SnGe in F-43m was studied in WC (remark: doubtful), where its density of states within about 0.2 eV of the Fermi level equals 0.043 states/eV per atom. Within PBE, MgZn₅S₆ (magnesium zinc sulfide) in Cm (under an applied pressure of 4 GPa) is found to have a hole mass (harmonic mean over directions) of 0.507 m_e. MoSeTe in P6̄m2 ((0001) in-plane biaxial strain of -1.5%) was studied in HSE06@PBE, where its theoretical band gap equals 0.88 eV. Within PBEsol, cubic perovskite rubidium lead iodide is found to have an elastic constant C44 of 2.83 GPa, a Poisson's ratio (Hill average) of 0.323, a longitudinal speed of sound in a polycrystal of 2.408 km/s, a transverse speed of sound in a polycrystal of 1.231 km/s and an elastic Debye temperature of 112.3 K. hexagonal InGaO₃ was studied in PBE, where its hole mass (harmonic mean over directions) equals 1.534 m_e. ordered AlP₀.₅As₀.₅ in P4̄m2 was studied in r2SCAN, where its elastic constant C33 equals 126.0 GPa, its elastic constant C44 equals 62.16 GPa, its Poisson's ratio (Hill average) equals 0.257, its Vickers hardness (empirical estimate) equals 7.282 GPa, its longitudinal speed of sound in a polycrystal equals 6.939 km/s and its transverse speed of sound in a polycrystal equals 3.969 km/s. Within PET-MAD-S 1.6 (machine-learned potential), RbBr₂I in P4/mmm is found to have a volume of 57.1 Å³ per atom. GaAlNP in Cm ((010) in-plane biaxial strain of -1%) was studied in PBEsol, where its lattice constant a equals 12.67 Å, its lattice constant b equals 3.510 Å, its lattice constant c equals 5.979 Å, its density equals 3.985 g/cm³, its mean distance to the nearest neighbour equals 2.045 Å and its shortest distance from Ga to its first shell of neighbours equals 1.973 Å. Within r2SCAN, CuZnSn₄O₁₀ (copper zinc tin oxide) in Amm2 is found to have a density of 6.046 g/cm³, a mean distance to the nearest neighbour of 2.000 Å, a lattice constant a of 10.19 Å, a lattice constant b of 3.979 Å, a lattice constant c of 10.34 Å and a mean distance from the Cu site to its 6 nearest neighbours of 2.155 Å. Within PET-MAD-S 1.6 (machine-learned potential), W₃Ta₃PtAg intermetallic in Pmmm is found to have a bulk modulus of 230 GPa. cubic niobium nitride was studied in PBEsol, where its density of states within about 0.4 eV of the Fermi level equals 0.453 states/eV per atom, its shear modulus (Hill average) equals 142.8 GPa, its Young's modulus (Hill average) equals 375.2 GPa, its Poisson's ratio (Hill average) equals 0.314, its longitudinal speed of sound in a polycrystal equals 7.887 km/s and its transverse speed of sound in a polycrystal equals 4.111 km/s. As measured, it has a shear modulus of 165 GPa (Voigt average of elastic constants measured by neutron scattering), a Young's modulus of 360 GPa (cubic, 298 K) and a Poisson's ratio of 0.26 (sound velocity). As measured, NbN (hexagonal epsilon-NbN, P63/mmc) has a longitudinal speed of sound of 8.77 km/s (ceramic, 300 K, ultrasonic interferometry) and a transverse speed of sound of 4.91 km/s (ceramic, 300 K, ultrasonic interferometry). Within PBEsol, Zn₂HgS₂Te in P3m1 is found to have an elastic constant C44 of 11.67 GPa, a Poisson's ratio (Hill average) of 0.372, a longitudinal speed of sound in a polycrystal of 3.622 km/s, a transverse speed of sound in a polycrystal of 1.637 km/s and an elastic Debye temperature of 191.1 K. Within PBEsol, La₃InSi (lanthanum indium silicide) in Pm3̄m is found to have a bulk modulus of 41 GPa. Within PBEsol, AlTaC2 in P63mc (remark: without LO-TO splitting) is found to have a highest zone-center phonon of 800 cm⁻¹. Within GLLB-SC, GeSi3 in Cm (+1% uniaxial strain along [100]) is found to have a hole mass (harmonic mean over directions) of 0.200 m_e. Within LDA, PbAl₂ZrO₆ (lead aluminum zirconium oxide) in I4̄2m is found to have an electron effective mass of 0.94 electron masses. cadmium telluride was studied in PET-OMat-S+D3(BJ) (machine-learned potential) (remark: without LO-TO splitting), where its highest zone-center phonon equals 139 cm⁻¹. Experimentally, it has a highest zone-centre phonon of 141 cm⁻¹ (Raman scattering). B₃NPAs in P3m1 was studied in PBEsol, where its lowest optical phonon at the zone centre (negative if imaginary) equals 159.9 cm⁻¹. Within PET-OMat-S (machine-learned potential), ordered Mg₀.₅Zn₀.₅O in R3̄m ((0001) in-plane biaxial strain of +1.5%) (remark: without LO-TO splitting) is found to have a highest zone-center phonon of 502 cm⁻¹. Within PBEsol, Cu in Fm-3m (+1.6% uniaxial strain along [110]) is found to have a density of 9.296 g/cm³, a mean distance to the nearest neighbour of 2.514 Å, a shortest distance from Cu to its first shell of neighbours of 2.514 Å, a longest distance from Cu to its first shell of neighbours of 2.559 Å and a mean transverse strain of -0.568 %. When unstrained Cu (fcc, Fm-3m) is measured, the density is 8.89 g/cm³ (293 K). CuAsO in Pnma was studied in SevenNet-l3i5 (machine-learned potential), where its bulk modulus equals 61 GPa. Sn₅SiGe₆ in P31m ((0001) in-plane biaxial strain of +2%) was studied in PW91 (remark: doubtful), where its energy relative to the unstrained cell equals 7.765 meV/atom. Within PBEsol, strontium zirconate in Pm3̄m (under an applied pressure of 20 GPa) is found to have a theoretical smallest direct gap of 3.547 eV. Within PBEsol, Pd₃PtGe₂Si₂ in Pm is found to have a volume of 15.3 Å³ per atom.